| Formula | Symmetry | Case | experiment | Functional | Remark | Result |
|---|---|---|---|---|---|---|
| monoclinic SnSi3O8 | P2/m, no. 10 | - | - | PBE | - | hole mass (harmonic mean over directions) 1.353 m_e |
| zincite (ZnO) | - | -3% isotropic strain within the (11-20) plane | unstrained ZnO (P63mc): volume 11.90 Å³/atom (293 K, diffraction) | PBE | - | volume 12.1 Å³/atom |
| rhombohedral SrGeS3 | R3m, no. 160 | - | - | PBEsol | - | density 3.973 g/cm³; mean distance to the nearest neighbour 2.669 Å; lattice constant a 3.860 Å; lattice constant c 24.92 Å; mean distance from the Ge site to its 6 nearest neighbours 2.607 Å |
| rhombohedral SbAlSe2Te | R3m, no. 160 | - | - | PET-OMAD-S+D3(BJ) (machine-learned potential) | without LO-TO splitting | top optical phonon 300 cm-1 |
| Hf3TiCN3 | P4mm | +2% biaxial strain in the (110) plane, other dimensions held | - | MS2 | - | density of states within about 0.2 eV of the Fermi level 0.315 states/eV per atom |
| hexagonal WAsI | P-6m2, no. 187 | at p = 4 GPa | - | PBE+D3(BJ) | - | calculated band gap 0.00 eV |
| tetragonal Ba2ZrTiO6 | P4mm, no. 99 | - | - | rigid-ion Morse (force field) | - | volume 13.9 Å³/atom |
| Re2SSe3 | - | 2D slab | - | r2SCAN+rVV10 | - | density of states within about 0.2 eV of the Fermi level 0.254 states/eV per atom |
| triclinic K4PbO4 | P-1, no. 2 | at p = 0.5 GPa | - | HSE06@PBE | - | calculated smallest direct gap 3.299 eV |
| fluorite-type CoSi2 | Fm-3m | -3% biaxial strain in the (001) plane, other dimensions held | - | SevenNet-0 (machine-learned potential) | without LO-TO splitting | top optical phonon 413 cm-1 |
| GeSi7 | Pm | - | - | LDA | - | shear modulus (Hill average) 64.21 GPa; Young's modulus (Hill average) 156.9 GPa |
| rhombohedral GaP | R-3m, no. 166 | +3.6% isotropic strain within the (0001) plane | unstrained GaP (zinc-blende, F-43m): density 4.129 g/cm³ (X-ray density from lattice constant) | PBEsol | - | lattice constant a 3.966 Å; lattice constant c 18.86 Å; density 3.904 g/cm³; mean distance to the nearest neighbour 2.321 Å; shortest distance from P to its first shell of neighbours 2.213 Å; longest distance from P to its first shell of neighbours 2.429 Å |
| cubic Ba2Si | Fm-3m, no. 225 | - | - | PBE | - | volume 42.4 Å³/atom |
| 4H-SiC | P6_3mc, no. 186 | - | - | PBEsol | - | energy relative to the R3m structure -1.10 meV/atom |
| orthorhombic HgZnSSe | Pmm2, no. 25 | - | - | PBE | - | energy of formation -0.43 eV/atom |
| Sr2TiPbO6 | Amm2 | - | - | MACE-MPA-0 (machine-learned potential) | - | volume 14.5 Å³/atom |